Computed values

According to PBEsol, CdZnSe2 (#156) (-0.5% biaxial strain in the (0001) plane) (remark: without LO-TO splitting) has a highest-frequency Γ mode without LO–TO splitting of 211 cm-1.
According to Stillinger-Weber (force field), CdZn3SeTe3 (P3m1) (at 1.5 GPa) (remark: without LO-TO splitting) has a highest-frequency Γ mode without LO–TO splitting of 307 cm-1.
According to PBE+D3(BJ), In3GaTeSe3 (#156) (at 2 GPa) (remark: without LO-TO splitting) has a highest-frequency Γ mode without LO–TO splitting of 260 cm-1.
At the PET-OMat-S+D3(BJ) (machine-learned potential) level, ZrTiCo2Sb2 (#115) (remark: without LO-TO splitting) shows a highest-frequency Γ mode without LO–TO splitting of 273 cm-1.
At the PBEsol level, YRu2Si2 (I4/mmm) (remark: without LO-TO splitting) shows a highest-frequency Γ mode without LO–TO splitting of 401 cm-1.
At the PBE+D3(BJ) level, TiSnS3Se (#156) (remark: without LO-TO splitting) shows a highest-frequency Γ mode without LO–TO splitting of 364 cm-1.
According to PET-OMAD-S (machine-learned potential), Hf5Zr2C7 (#139) (remark: without LO-TO splitting) has a highest-frequency Γ mode without LO–TO splitting of 614 cm-1.
At the MACE-MPA-0 (machine-learned potential) level, LuAuSn (#216) (at 3 GPa) (remark: without LO-TO splitting) shows a highest-frequency Γ mode without LO–TO splitting of 147 cm-1.
According to EAM (force field), Co3Pt3Cu2 (#160) (remark: without LO-TO splitting) has a highest-frequency Γ mode without LO–TO splitting of 287 cm-1.
Measurements on BiSbO4 (C2/c) at ambient pressure find a highest zone-centre phonon of 783 cm⁻¹ (powder, Raman). At the PBE level, BiSbO4 (Cmmm) (at 12 GPa) (remark: without LO-TO splitting) shows a highest-frequency Γ mode without LO–TO splitting of 728 cm-1.
At the PET-MAD-S 1.6 (machine-learned potential) level, tetragonal diplatinum silicide (+2.4% biaxial strain in the (110) plane) (remark: doubtful; without LO-TO splitting) shows a highest-frequency Γ mode without LO–TO splitting of 305 cm-1.
In experiments on NiSi (Pnma), the highest zone-centre phonon is 398 cm⁻¹ (film, Raman scattering at room temperature). At the r2SCAN level, NiSi (nickel monosilicide) (#216) (at 12 GPa) (remark: without LO-TO splitting) shows a highest-frequency Γ mode without LO–TO splitting of 435 cm-1.